Calculated properties

crystal  method  mean atomic volume [Å³/atom]  observed
galena (lead monosulfide)  AM05  25.9  volume = 26.15 Å³/atom (diffraction)